BiKSeTe in R3m | HSE | theoretical width of the largest electronic gap close to E_F: 1.730 eV | theoretical HOMO-LUMO energy gap ΔE_HL: 1.730 eV
Ge2Si in Cm | HSE | theoretical width of the largest electronic gap close to E_F: 0.806 eV | theoretical HOMO-LUMO energy gap ΔE_HL: 0.806 eV
SbSeCl, substitutional iodine impurity at the selenium site (ISe) in a sheet, 1 in 10 | GGA-PBEsol | theoretical width of the largest electronic gap close to E_F: 1.072 eV | theoretical HOMO-LUMO energy gap ΔE_HL: 0.000 eV
AlLiSi2O6 in C222, neutral oxygen monovacancy (VO) (3-fold site), 40-atom cell | HSE | theoretical width of the largest electronic gap close to E_F: 5.672 eV | theoretical HOMO-LUMO energy gap ΔE_HL: 5.672 eV
TiGeO4 in P21212, neutral Ti-on-Ge antisite, 24-atom cell | HSE | theoretical width of the largest electronic gap close to E_F: 3.864 eV | theoretical HOMO-LUMO energy gap ΔE_HL: 3.864 eV
wolframite-type TaGaO4 | HSE | theoretical width of the largest electronic gap close to E_F: 5.134 eV | theoretical HOMO-LUMO energy gap ΔE_HL: 5.134 eV [measured: band gap 4.61 eV (powder, diffuse reflectance)]
Tl2LiSbCl6 in C2/m, substitutional germanium impurity at the antimony site (GeSb), 1 in 4 | HSE | theoretical width of the largest electronic gap close to E_F: 2.054 eV | theoretical HOMO-LUMO energy gap ΔE_HL: 0.947 eV | total spin magnetic moment of the cell: 1 μ_B | maximum atom-resolved spin moment: 0.289 μ_B
SnSrO3 in Imma, substitutional rhodium impurity at the tin site (RhSn), 12.5% Rh | HSE (remark: doubtful) | theoretical width of the largest electronic gap close to E_F: 1.804 eV [measured: undoped SnSrO3 (orthorhombic, Pnma): optical gap 3.88 eV (powder, UV-Vis reflectance)]
ZrTi2GeO8 in C222 | RS-DDH | theoretical width of the largest electronic gap close to E_F: 4.422 eV | theoretical HOMO-LUMO energy gap ΔE_HL: 4.422 eV
Sn3Sr9O2 in P-3m1 | HSE | theoretical width of the largest electronic gap close to E_F: 0.346 eV | theoretical HOMO-LUMO energy gap ΔE_HL: 0.346 eV
InAl6N7 in Imm2, Mg substituting for Al (site 2 of 3), 8.33% Mg | GGA-PBEsol (remark: doubtful: the moment doesn't fit the electron count, so bands are partly filled on this k-mesh) | theoretical width of the largest electronic gap close to E_F: 2.313 eV | theoretical HOMO-LUMO energy gap ΔE_HL: 0.000 eV
ordered Mg0.25Zn0.75Se in P-43m, neutral selenium monovacancy (VSe), 32-atom cell | HISS | theoretical width of the largest electronic gap close to E_F: 3.009 eV | theoretical HOMO-LUMO energy gap ΔE_HL: 3.009 eV
B5N4P in Imm2, neutral boron monovacancy (VB) (next to 2 N and 2 P), 70-atom cell | HSE | theoretical width of the largest electronic gap close to E_F: 2.352 eV | theoretical HOMO-LUMO energy gap ΔE_HL: 0.000 eV
GeS2 in I-42d | B3PW91 | theoretical width of the largest electronic gap close to E_F: 4.159 eV | theoretical HOMO-LUMO energy gap ΔE_HL: 4.159 eV [measured: GeS2 (phase not stated): band gap 3.4 eV]
CrLi2Cl4 in C2/c, neutral oxygen interstitial defect (O_i), 28-atom cell | PBEsol+U (remark: not the ground state; doubtful) | theoretical width of the largest electronic gap close to E_F: 1.096 eV
KRuTeO6 in P312, neutral K interstitial, 27-atom cell | HSE (remark: not the ground state) | theoretical width of the largest electronic gap close to E_F: 1.218 eV | theoretical HOMO-LUMO energy gap ΔE_HL: 0.113 eV | total spin magnetic moment of the cell: 8 μ_B | maximum atom-resolved spin moment: 1.800 μ_B
Zn2Cd4S3Se3 in Cm, neutral sulfur monovacancy (VS) (next to 1 Cd and 3 Zn), 36-atom cell | GGA-PBEsol | theoretical width of the largest electronic gap close to E_F: 1.209 eV | theoretical HOMO-LUMO energy gap ΔE_HL: 1.209 eV
MgS2O7 in P-1, substitutional tellurium impurity at the sulfur site (TeS) (4-fold site), 1 in 8 | r2SCAN+rVV10 (remark: doubtful: the cell isn't fully relaxed) | theoretical width of the largest electronic gap close to E_F: 3.814 eV | theoretical HOMO-LUMO energy gap ΔE_HL: 3.814 eV
AgPt2S3 in P-3m1, neutral platinum on the silver site (PtAg), 36-atom cell | HSE12 (remark: doubtful) | theoretical width of the largest electronic gap close to E_F: 0.518 eV | theoretical HOMO-LUMO energy gap ΔE_HL: 0.518 eV
BaB2PbO6 in R-3, S substituting for O, 1 in 24 | HISS | theoretical width of the largest electronic gap close to E_F: 3.754 eV | theoretical HOMO-LUMO energy gap ΔE_HL: 3.754 eV
epsilon-InSe, substitutional nickel impurity at the indium site (NiIn) (site 2 of 2), 1 in 16 | HSE06+D3(BJ) (remark: doubtful) | theoretical width of the largest electronic gap close to E_F: 0.226 eV [measured: undoped InSe (P-6m2): band gap 1.31 eV (4 K, near-band-edge photoluminescence peak)]
cubic SrTiO3 in Pm-3m, Si substituting for Ti, 1 in 8 | HSE | theoretical width of the largest electronic gap close to E_F: 3.287 eV | theoretical HOMO-LUMO energy gap ΔE_HL: 3.287 eV [measured: undoped SrTiO3 (Pm-3m): band gap 3.2 eV (bulk)]
scheelite-type WBaO4, substitutional copper impurity at the tungsten site (CuW), 12.5% Cu | DD-RSH-CAM (remark: doubtful) | theoretical width of the largest electronic gap close to E_F: 5.345 eV
Al4GaIn3N8 in P3m1 | r2SCAN+D4 | theoretical width of the largest electronic gap close to E_F: 0.645 eV | theoretical HOMO-LUMO energy gap ΔE_HL: 0.645 eV